Computed values

[HSE06@PBE] rhombohedral NaYS2 (sodium yttrium sulfide) (space group No. 166), neutral sulfur self-interstitial (S_i), 28-atom host supercell: calculated widest gap near the Fermi level = 3.169 eV, calculated gap between filled and empty levels = 3.169 eV; vs measured: NaYS2 (R-3m): band gap = 4.01 eV (doped, band edge in photoluminescence excitation)
[rev-vdW-DF2] tetragonal Tl4CdOCl4 (space group No. 139), neutral hydrogen at an interstitial site (H_i), 30-atom host supercell: calculated widest gap near the Fermi level = 2.351 eV, calculated gap between filled and empty levels = 0.000 eV
[r²SCAN] rhombohedral ordered Sn0.75Si0.25O2 (space group No. 148): calculated widest gap near the Fermi level = 1.532 eV, calculated gap between filled and empty levels = 1.532 eV
[GGA-PBEsol] rhombohedral ordered ZnS0.8Se0.2 (space group No. 160): calculated widest gap near the Fermi level = 1.577 eV, calculated gap between filled and empty levels = 1.577 eV
[HSE06@PBE] rhombohedral ZnIn2S4 (space group R3m): calculated widest gap near the Fermi level = 1.360 eV, calculated gap between filled and empty levels = 1.360 eV; vs measured: band gap = 2.86 eV (300 K, direct, allowed, optical)
[PBE+D3(BJ)] rhombohedral Al7P2As5 (space group No. 160), substitutional germanium impurity at the arsenic site (Ge_As) (site 4 of 5), on 1 of 15 sublattice sites (remark: doubtful: the moment doesn't fit the electron count, so bands are partly filled on this k-mesh): calculated widest gap near the Fermi level = 0.843 eV, calculated gap between filled and empty levels = 0.000 eV
[GGA-PBE] GeSi2O6 (space group C2), neutral O vacancy (site 1 of 3), 36-atom cell: calculated widest gap near the Fermi level = 4.460 eV, calculated gap between filled and empty levels = 4.460 eV
[PBEsol+D3(BJ)] CdZn3Te4 (space group P3m1), neutral Zn vacancy (site 2 of 3), 32-atom cell (remark: doubtful: the moment doesn't fit the electron count, so bands are partly filled on this k-mesh): calculated widest gap near the Fermi level = 1.202 eV, calculated gap between filled and empty levels = 0.000 eV
[GGA-PBE] γ-P3N5, substitutional silicon impurity at the phosphorus site (Si_P) (4-fold site), 16.7% Si-doped: calculated widest gap near the Fermi level = 2.629 eV, calculated gap between filled and empty levels = 0.000 eV; vs measured: P3N5 (amorphous): optical gap = 5.1 eV (film, approximate value)
[r²SCAN+rVV10] rhombohedral Cd2GeSiO6 (space group No. 146), neutral cadmium self-interstitial (Cd_i), 40-atom host supercell: calculated widest gap near the Fermi level = 2.123 eV, calculated gap between filled and empty levels = 0.102 eV
[HSE06@PBE] tetragonal ordered AlP0.5As0.5 (space group No. 115), neutral oxygen at an interstitial site (O_i), 32-atom host supercell: calculated widest gap near the Fermi level = 2.084 eV, calculated gap between filled and empty levels = 2.084 eV
[GGA-PBE] Al4PAs2Sb (space group P-42m), neutral As-on-Sb antisite, 64-atom cell: calculated widest gap near the Fermi level = 0.739 eV, calculated gap between filled and empty levels = 0.739 eV
[HSE06@PBE] orthorhombic MgZnGe2O6 (space group No. 26): calculated widest gap near the Fermi level = 3.809 eV, calculated gap between filled and empty levels = 3.809 eV
[HSE06@PBE] monoclinic Mo3S4SeTe (space group No. 8), neutral tellurium self-interstitial (Te_i), 27-atom host supercell: calculated widest gap near the Fermi level = 1.019 eV, calculated gap between filled and empty levels = 1.019 eV
[PBE+D4] trigonal ordered In0.25Ga0.75Se (space group No. 156), -1% biaxial strain in the (0001) plane: calculated widest gap near the Fermi level = 0.730 eV, calculated gap between filled and empty levels = 0.730 eV
[LDA] hexagonal In2GaAlO6 (indium gallium aluminum oxide) (space group No. 187): calculated widest gap near the Fermi level = 1.919 eV, calculated gap between filled and empty levels = 1.919 eV